DFT results

AgIn (C2/m), +3% biaxial strain in the (001) plane; r²SCAN; computed band gap 0.00 eV
Nb1 O10 Ta1 V2 (#6); PBE; computed band gap 1.48 eV
Sb2O3 (antimony trioxide) (#227); GLLB-SC; computed band gap 5.10 eV; vs measured: band gap 4.2 eV (senarmontite)
SrPbZr2O6 (Pmm2), -3.6% uniaxial strain along [010]; HSE06@PBE (remark: doubtful: the k-points may have missed a band edge, or a crossing of bands); computed band gap 5.00 eV
Sc2Y2AlN5 (R3m); r²SCAN; computed band gap 0.53 eV
W3MoSe4Te4 (Cm); HSE06@PBE; computed band gap 1.05 eV
KCl (potassium chloride), -3.6% (001) biaxial strain, out-of-plane dimension fixed; PBE+D3(BJ); computed band gap 5.58 eV; vs measured: unstrained KCl (Fm-3m): band gap 8.5 eV
Nb1 O10 Ta3 (#6); HSE06@PBE; computed band gap 3.90 eV